At the MACE-MPA-0 (machine-learned potential) level, B2 ruthenium monosilicide shows a G_VRH of 119.2 GPa, a Hill Young's modulus E_H of 316.7 GPa, a second-order elastic constant C11 of 548.8 GPa, a second-order elastic constant C12 of 188.2 GPa, a second-order elastic constant C44 of 89.78 GPa and a VRH Poisson's ratio of 0.329. According to PET-OMat-S (machine-learned potential), CoCu2 in No. 164 has a G_VRH of 62.06 GPa, a Hill Young's modulus E_H of 164.5 GPa, a second-order elastic constant C11 of 273.4 GPa, a second-order elastic constant C12 of 123.1 GPa, a second-order elastic constant C13 of 86.18 GPa and a second-order elastic constant C33 of 274.1 GPa. According to PET-OMat-S (machine-learned potential), PbS2Zn in No. 166 has a G_VRH of 10.03 GPa, a Hill Young's modulus E_H of 28.58 GPa, a second-order elastic constant C11 of 76.60 GPa, a second-order elastic constant C12 of 60.03 GPa, a second-order elastic constant C13 of 46.59 GPa and a second-order elastic constant C33 of 110.0 GPa. At the PET-MAD-S 1.6 (machine-learned potential) level, Li4AgI5 in I4/mmm shows a G_VRH of 15.12 GPa, a Hill Young's modulus E_H of 37.78 GPa, a second-order elastic constant C11 of 45.82 GPa, a second-order elastic constant C12 of 13.91 GPa, a second-order elastic constant C13 of 15.80 GPa and a second-order elastic constant C33 of 43.36 GPa. As measured, ZnTe (F-43m) has a shear modulus of 23.4 GPa, a Young's modulus of 61.1 GPa, a C11 of 72.2 GPa (cubic), a C12 of 40.8 GPa (zincblende, 298 K) and a C44 of 30.8 GPa (cubic). According to GGA-PBEsol, zinc blende ZnTe has a G_VRH of 24.19 GPa, a Hill Young's modulus E_H of 62.60 GPa, a second-order elastic constant C11 of 71.61 GPa, a second-order elastic constant C12 of 40.24 GPa and a second-order elastic constant C44 of 32.34 GPa. As measured, unstrained AlAs (F-43m) has a shear modulus of 42.4 GPa and a Young's modulus of 116 GPa. According to CHGNet 0.3.0 (machine-learned potential), wurtzite AlAs in P63mc (on the lattice of GaAs) has a G_VRH of 12.98 GPa, a Hill Young's modulus E_H of 36.21 GPa, a second-order elastic constant C11 of 69.10 GPa, a second-order elastic constant C12 of 56.47 GPa, a second-order elastic constant C13 of 42.78 GPa and a second-order elastic constant C33 of 98.58 GPa. According to GGA-PBEsol, InN3ScY in No. 156 has a G_VRH of 105.5 GPa, a Hill Young's modulus E_H of 265.8 GPa, a second-order elastic constant C11 of 353.4 GPa, a second-order elastic constant C12 of 112.1 GPa and a second-order elastic constant C13 of 97.48 GPa. At the PET-OMat-S (machine-learned potential) level, Fe2NiRu2 in No. 107 shows a G_VRH of 62.92 GPa, a Hill Young's modulus E_H of 163.3 GPa, a second-order elastic constant C11 of 275.9 GPa, a second-order elastic constant C12 of 32.04 GPa, a second-order elastic constant C13 of 114.6 GPa and a second-order elastic constant C33 of 149.1 GPa. According to PET-OMat-S (machine-learned potential), Mn6Ni5Pt in No. 10 has a G_VRH of 45.15 GPa and a Hill Young's modulus E_H of 124.6 GPa. At the PET-MAD-S 1.6+D3(BJ) (machine-learned potential) level, AlGaInSb3 in No. 156 shows a G_VRH of 24.38 GPa, a Hill Young's modulus E_H of 62.55 GPa, a second-order elastic constant C11 of 84.05 GPa, a second-order elastic constant C12 of 31.26 GPa, a second-order elastic constant C13 of 26.95 GPa and a second-order elastic constant C33 of 94.37 GPa. Experimentally, AlN (P63mc) has a shear modulus of 130 GPa (polycrystal, ultrasonic) and a Young's modulus of 345 GPa (bulk value). According to optB86b-vdW, AlN in Fm-3m has a G_VRH of 222.7 GPa, a Hill Young's modulus E_H of 520.0 GPa, a second-order elastic constant C11 of 447.2 GPa, a second-order elastic constant C12 of 167.5 GPa and a second-order elastic constant C44 of 304.2 GPa. In experiments on GaN (F-43m), the C11 is 285 GPa (4.7 K, picosecond acoustics). In experiments on GaN (F-43m), the Young's modulus is 293 GPa (film, Berkovich nanoindentation), the C12 is 149 GPa (film, 515 nm, 295 K, surface Brillouin scattering) and the C44 is 157.7 GPa (film, 515 nm, 295 K, surface Brillouin scattering). In experiments on GaN (P63mc), the shear modulus is 118 GPa and the Poisson's ratio is 0.183 (298 K). At the PET-OMAD-S (machine-learned potential) level, zinc blende gallium nitride in No. 216 shows a G_VRH of 99.98 GPa, a Hill Young's modulus E_H of 252.9 GPa, a second-order elastic constant C11 of 260.4 GPa, a second-order elastic constant C12 of 138.8 GPa, a second-order elastic constant C44 of 139.5 GPa and a VRH Poisson's ratio of 0.265. At the GGA-PBE level, NaNbSe2 in No. 194 shows a G_VRH of 39.17 GPa, a Hill Young's modulus E_H of 97.21 GPa, a second-order elastic constant C11 of 126.7 GPa, a second-order elastic constant C12 of 37.49 GPa and a second-order elastic constant C13 of 32.13 GPa. At the SevenNet-l3i5 (machine-learned potential) level, CaPd2PAs in P4mm shows a G_VRH of 21.71 GPa, a Hill Young's modulus E_H of 60.69 GPa, a second-order elastic constant C11 of 143.1 GPa, a second-order elastic constant C12 of 69.62 GPa, a second-order elastic constant C13 of 79.88 GPa and a second-order elastic constant C33 of 148.1 GPa. According to GGA-PBEsol, ordered Ba0.5Sr0.5HfO3 in No. 225 has a G_VRH of 108.5 GPa, a Hill Young's modulus E_H of 269.9 GPa, a second-order elastic constant C11 of 363.9 GPa, a second-order elastic constant C12 of 81.20 GPa and a second-order elastic constant C44 of 90.81 GPa. According to GGA-PBE, ordered Mg0.5Hg0.5Te in No. 156 has a G_VRH of 12.15 GPa, a Hill Young's modulus E_H of 32.57 GPa, a second-order elastic constant C11 of 52.36 GPa, a second-order elastic constant C12 of 28.28 GPa and a second-order elastic constant C13 of 21.48 GPa. According to PET-OMAD-S (machine-learned potential), GeSi13 in No. 146 has a G_VRH of 49.80 GPa, a Hill Young's modulus E_H of 125.3 GPa, a second-order elastic constant C11 of 160.0 GPa, a second-order elastic constant C12 of 53.91 GPa, a second-order elastic constant C13 of 45.09 GPa and a second-order elastic constant C33 of 169.0 GPa. According to GGA-PBEsol, CuPt-ordered In0.5Ga0.5As has a G_VRH of 32.25 GPa, a Hill Young's modulus E_H of 82.14 GPa, a ΔE relative to P3m1 of -10.52 meV per atom, a VRH Poisson's ratio of 0.274, a theoretical Vickers hardness (H_v, empirical model) of 4.870 GPa and a longitudinal sound velocity v_l (polycrystalline) of 4.352 km/s. At the MACE-MPA-0 (machine-learned potential) level, ordered Cd0.5Zn0.5S0.5Se0.5 in No. 156 shows a G_VRH of 20.42 GPa, a Hill Young's modulus E_H of 54.34 GPa, a second-order elastic constant C11 of 80.35 GPa, a second-order elastic constant C12 of 42.13 GPa, a second-order elastic constant C13 of 33.31 GPa and a second-order elastic constant C33 of 103.1 GPa. Experimentally, unstrained GaAs (F-43m) has a shear modulus of 46.6 GPa, a Young's modulus of 117 GPa and a transverse speed of sound of 3.35 km/s (single crystal, 300 K, piezoelectrically active shear mode). According to GGA-PBE, gallium arsenide in No. 205 (with the lattice vectors of InAs) has a G_VRH of 24.53 GPa, a Hill Young's modulus E_H of 51.36 GPa, a second-order elastic constant C11 of 51.65 GPa, a second-order elastic constant C12 of 2.52 GPa, a second-order elastic constant C44 of 24.50 GPa and an aggregate shear-wave velocity V_S of 2.340 km/s. According to PET-OMAD-S (machine-learned potential), InGa3Al2P6 in P3m1 has a G_VRH of 39.40 GPa, a Hill Young's modulus E_H of 100.9 GPa, a second-order elastic constant C11 of 131.3 GPa, a second-order elastic constant C12 of 54.85 GPa, a second-order elastic constant C13 of 39.60 GPa and a second-order elastic constant C33 of 159.3 GPa. According to optB86b-vdW, ordered Mg0.75Zn0.25O in No. 65 has a G_VRH of 107.0 GPa and a Hill Young's modulus E_H of 263.7 GPa. At the EAM (force field) level, Fe3Pt2Ni5 in C2/m shows a G_VRH of 56.65 GPa, a Hill Young's modulus E_H of 153.6 GPa, a VRH Poisson's ratio of 0.356, a longitudinal sound velocity v_l (polycrystalline) of 4.542 km/s, an aggregate shear-wave velocity V_S of 2.148 km/s and an elastic-constant Debye temperature T_D of 318.7 K. At the PET-OMAD-S (machine-learned potential) level, K2O9W3 in No. 164 shows a G_VRH of 126.9 GPa, a Hill Young's modulus E_H of 318.7 GPa, a second-order elastic constant C11 of 376.1 GPa, a second-order elastic constant C12 of 119.2 GPa, a second-order elastic constant C13 of 157.8 GPa and a second-order elastic constant C33 of 336.5 GPa.